Computed values

Measurements on LiYF4 (I41/a) find a bulk modulus of 81 GPa (Voigt average of ultrasonic elastic constants). r2SCAN meta-GGA predicts that LiYF4 (I41/a) has an incompressibility of 91 GPa.

Experiment gives MnB (Pnma) a saturation moment per atom of 0.915 μB (orthorhombic FeB-type, ceramic, 5 K, SQUID magnetic hysteresis). r2SCAN+D4 predicts that FeB-type MnB has a magnetic moment of 1.03 μB per atom.

DD-r2SCANH with spin-orbit coupling gives SrMg3SiN4 (I41/a, no. 88) (on the r2SCAN structure) a calculated smallest direct band-gap energy E_g,dir of 4.95 eV.

Experimentally, USi3 (Pm-3m) has a volume of 16.44 Å³/atom (diffraction). r2SCAN meta-GGA gives USi3 (uranium silicide) (Pm-3m, no. 221) a volume of 16.3 Å3/atom.

r2SCAN0 predicts that monoclinic double perovskite Sr2InNbO6 (remark: of the electrons alone, at long wavelengths) has an index of refraction (n) of 1.98 and a double refraction of 0.00615.

PBE+D3 gives Bi2ZnB2O7 (Pba2, no. 32) a formation energy from the elements of -1.83 eV/atom.

As measured, MnGeO3 (Pbca) has a volume of 12.07 Å³/atom (diffraction). vdW-DF2 gives MnGeO3 (Pbca) a volume of 13.2 Å3/atom.

When K2CrO4 (Pnma) is measured, a = 5.92 Å (oP28, on the paper's own axes). r2SCAN meta-GGA predicts that β-K2CrO4 has a lattice parameter a of 7.628 Å, a b lattice parameter of 5.853 Å and a unit cell dimension c of 10.342 Å.

Experimentally, CsH (Fm-3m) has a formation enthalpy of -54.2 kJ/mol, or -0.281 eV per atom (at 298 K, from a table of recommended values). BLYP predicts that rock-salt CsH (Fm-3m) has a formation energy from the elements of -0.20 eV/atom.

r2SCAN0 predicts that K3NaSn3Se8 (potassium sodium tin selenide) (P4/nbm, no. 125) has a calculated smallest direct band-gap energy E_g,dir of 3.44 eV.

In the lab, CuZn (Pm-3m) shows a volume of 12.77 Å³/atom (diffraction). AM05 predicts that beta′-CuZn has a volume of 12.3 Å3/atom.

Measurements on LuNi2B2C (I4/mmm) find a C33 of 306.8 GPa (77 K, ultrasonic phase method), a C44 of 59.7 GPa (77 K, ultrasonic phase method) and a C66 of 157.1 GPa (77 K, ultrasonic phase method). LAK gives LuNi2B2C (I4/mmm, no. 139) a C33 of 336 GPa, a C44 of 62.8 GPa and a C66 of 156 GPa.

As measured, HgF2 (Fm-3m) has a = 5.54 Å (fluorite type). r2SCAN0 gives HgF2 (Fm-3m) a lattice parameter a of 5.509 Å.

As measured, CoS2 (Pa-3) has a bulk modulus of 118.3 GPa (cattierite, single crystal, linear P-V fit to 3.6 GPa, static compression). revPBE+D3 predicts that pyrite CoS2 has an incompressibility of 129 GPa.

When Li2Te (Fm-3m) is measured, the formation enthalpy is -355.64 kJ/mol (298.15 K). r2SCAN+D3 gives antifluorite Li2Te a formation energy from the elements of -1.21 eV/atom.

SCAN predicts that ErAu2 intermetallic (I4/mmm, no. 139) has a formation energy from the elements of -1.08 eV/atom.

HSE06 hybrid DFT gives B2S3-I a calculated smallest direct band-gap energy E_g,dir of 3.51 eV.

Experiment gives GdAlO3 (Pnma) a = 5.29, b = 7.44, c = 5.25 Å (powder XRD, on the paper's own axes). RPBE gives GdAlO3 perovskite a lattice parameter a of 5.426 Å, a b lattice parameter of 7.575 Å and a unit cell dimension c of 5.321 Å.

Measurements on RuSb2 (Pnnm) find a smallest direct gap of 0.79 eV (orthorhombic marcasite-type, single crystal, along c, infrared reflectivity). HSE06 hybrid DFT predicts that marcasite-type RuSb2 (on the r2SCAN structure) has a calculated smallest direct band-gap energy E_g,dir of 0.90 eV.

When In(OH)3 (cubic, Im-3) is measured, the band gap is 4.99 eV (powder, UV-vis diffuse reflectance). r2SCAN's gap plus its shift to 300 K, by r2SCAN's harmonic phonons, and in part a learned potential's expansion of a structure that it relaxed and DFT didn't predicts that In(OH)3 (R-3, no. 148) (on the r2SCAN structure) has a calculated band gap of 2.88 eV.

In experiments on LiH (Fm-3m), the volume is 8.45 Å³/atom (diffraction). DFT-LDA predicts that LiH (lithium hydride) (Fm-3m, no. 225) has a volume of 7.5 Å3/atom.

When TlCuSe2 (I-42d) is measured, the volume is 24.81 Å³/atom (diffraction). PBE0 predicts that chalcopyrite TlCuSe2 has a volume of 25.7 Å3/atom.

HSEsol gives Mo2BC (Cmcm) an incompressibility of 370 GPa.

In experiments on CoCl2 (R-3m), the ordered moment is 3.1 μB (rhombohedral, for Co, neutron diffraction). AM05 gives CdCl2-type CoCl2 (R-3m) (remark: it relaxed far from the starting structure) a Co spin moment of 2.46 μ_B.

B3LYP gives corundum-type Ti2O3 (R-3c) a Ti spin moment of 0.58 μ_B.

r2SCAN0 predicts that SmAlO3 perovskite has a high-frequency dielectric constant ε_∞ of 3.78.

DFT-LDA predicts that W5B21 (tungsten boride) (P63/m, no. 176) (remark: in the model cell's axes, which needn't be the real crystal's) has a C11 of 649 GPa, a C12 of 121 GPa, a C13 of 161 GPa, a C33 of 573 GPa, a C44 of 279 GPa and a C66 of 264 GPa.

HSE06+D3 predicts that Nd3Ni13B2 (neodymium nickel boride) (P6/mmm, no. 191) (remark: 4f moments left out) has a Ni spin moment of 0.77 μ_B.

In experiments on Zr2Ag (I4/mmm), a = 3.246, c = 12.004 Å (diffraction). revPBE gives Zr2Ag (I4/mmm) a lattice parameter a of 3.276 Å and a unit cell dimension c of 12.239 Å.

GGA-PBEsol predicts that Na3MoO4Cl (P4/nmm) has a formation energy from the elements of -2.04 eV/atom.

When Yb2Ti2O7 (Fd-3m) is measured, the ordered moment is 0.87 μB (for Yb, neutron powder diffraction). rVV10 gives Yb2Ti2O7 (Fd-3m) an Yb spin moment of 0.80 μ_B.

Experiment gives NdFeO3 (Pnma) an ordered moment of 4.57 μB (for Fe, 43 K). HSE06 hybrid DFT gives NdFeO3 (neodymium iron oxide) (Pnma, no. 62) (remark: 4f moments left out) a Fe spin moment of 3.98 μ_B.